Computed values

CHGNet 0.3.0+D3(BJ) (machine-learned potential) run on alpha-AuO2F6, pressurized to 2 GPa finished: volume = 13.1 Å³/atom; vs measured: AuO2F6 (P-1) at ambient pressure: volume 13.06 Å³/atom (diffraction)
HSE06 run on BaPtAuGe2 [I-4m2, tetragonal] finished: density of states within about 0.2 eV of the Fermi level = 0.472 states/eV per atom
SevenNet-0 (machine-learned potential) run on Ga3AlPN3 [Pm, monoclinic], uniaxial [100] strain of -1.6% (remark: without LO-TO splitting) finished: top optical phonon = 536 cm-1
PBEsol run on TaRu3 [P6_3/mmc, hexagonal] finished: energy of formation = -0.17 eV/atom
r²SCAN run on Hg7S6Se [R3m, rhombohedral] finished: lowest optical phonon at the zone centre (negative if imaginary) = 13.96 cm⁻¹
HSE06 run on RbNaAuBi [Ama2, orthorhombic] finished: calculated smallest direct gap = 1.132 eV, shear modulus (Hill average) = 3.84 GPa, Young's modulus (Hill average) = 10.70 GPa, Poisson's ratio (Hill average) = 0.394, longitudinal speed of sound in a polycrystal = 1.879 km/s, transverse speed of sound in a polycrystal = 0.786 km/s
r²SCAN run on Sc3HfAl8 [P3m1, trigonal] finished: volume = 17.7 Å³/atom
PBEsol run on CsHS3 [P21] finished: mean electron mass = 0.98 m_e
HSE12s run on K2TeO4 [I-42m, tetragonal] finished: calculated band gap = 5.25 eV
rVV10 run on ZnGaAlS4 [I-4, tetragonal] finished: calculated smallest direct gap = 2.785 eV
PET-OMAD-S (machine-learned potential) run on Cu2HgZrSe2Te2 [Fmm2, orthorhombic] (remark: without LO-TO splitting) finished: top optical phonon = 258 cm-1
r²SCAN run on RbSe [P-6m2] finished: lowest optical phonon at the zone centre (negative if imaginary) = 63.89 cm⁻¹, mean lattice thermal conductivity at 300 K = 0.598 W/(m K), lattice thermal conductivity across the c axis at 300 K = 0.667 W/(m K), lattice thermal conductivity along the c axis at 300 K = 0.458 W/(m K), mean lattice thermal conductivity at 300 K with a single isotope of each element = 0.599 W/(m K)